Computed values

When WMoS2Se2 (P3m1) is calculated with PBE+D3(BJ), the frequency of the lowest Γ-point optical mode (negative values denote imaginary frequencies) is 31.21 1/cm.
When rhombohedral GeSi4 (R3m) (-0.75% uniaxial strain along [11-20]) is calculated with DFT-PBEsol, the average Poisson strain is 0.158 %.
We ran HSE06@PBE on trigonal K4SbTaO6 (P3) and found that its computed lowest direct bandgap is 4.324 eV.
We ran PET-OMat-S (machine-learned potential) on monoclinic CoNi7Si3Ge (Pm) (+2.4% uniaxial strain along [001], other dimensions held) and found that its strain energy E_s is 5.853 meV per atom and its applied uniaxial stress (σ > 0 for tension) is 6.736 GPa.
When orthorhombic magnesium lead zirconium oxide MgPbZr2O6 (Pmm2) is calculated with DFT-PBEsol, the calculated density is 5.957 g/cm³, the mean NN distance is 2.025 Å, the a-axis lattice constant is 4.015 Å, the b lattice parameter is 5.783 Å, the length of lattice vector c is 6.121 Å and the average nearest-neighbor distance at the 5-coordinate Mg site is 2.319 Å.
When trigonal yttrium indium gallium nitride YIn3Ga2N6 (P3m1) is calculated with DFT-PBEsol, the formation energy per atom is -0.19 eV/atom.
We ran DFT-PBE on trigonal indium gallium phosphide InGaP2 (P3m1) and found that its elastic stiffness c33 is 147.0 GPa, its elastic stiffness c44 is 31.49 GPa, its Hill-averaged Poisson ratio is 0.252, its empirically estimated Vickers hardness is 5.708 GPa, its isotropic aggregate V_P is 5.124 km/s and its v_t (polycrystal) is 2.952 km/s.
When rhombohedral NaCrSSe (R3m) is calculated with DFT-PBE, the formation energy per atom is -0.87 eV/atom.
When an isolated sheet of magnesium iodide MgI2 (+1.6% uniaxial strain in its plane, at right angles to a shortest lattice vector, other dimensions held) is calculated with MACE-MPA-0 (machine-learned potential) (remark: without LO-TO splitting), the ω_max(Γ) is 293 1/cm.
We ran DFT-PBE on CaF2-type PtGa2 and found that its atomic volume is 18.3 A^3/atom. Experimentally, it has a volume of 17.21 Å³/atom (diffraction).
When Heusler Ru2TiSn (Fm-3m) is calculated with MACE-MPA-0 (machine-learned potential), the atomic volume is 15.3 A^3/atom.
We ran DFT-PBEsol on orthorhombic GeSi3O8 (Immm) (+1.5% biaxial strain in the (001) plane) and found that its d_max from Si to its first coordination shell is 1.860 Å and its strain along the (001) plane normal is -0.435 %.
We ran MACE-MPA-0+D3(BJ) (machine-learned potential) on ZrTiS4 (P-3m1) (+1.8% shear strain between [0001] and [1-100]) (remark: without LO-TO splitting) and found that its ω_max(Γ) is 344 1/cm.
We ran DFT-PBEsol on θ-TaN (P-6m2) and found that its atomic volume is 10.7 A^3/atom. In experiments on it, the volume is 10.78 Å³/atom (diffraction).
When anti-ThCr2Si2-type Er2BiO2 (at 12 GPa) is calculated with rSCAN, the net magnetization is 1.17 μB per atom.
We ran DFT (LDA) on rhombohedral CrNiCl3Br3 (R3) and found that its computed energy gap is 0.00 eV.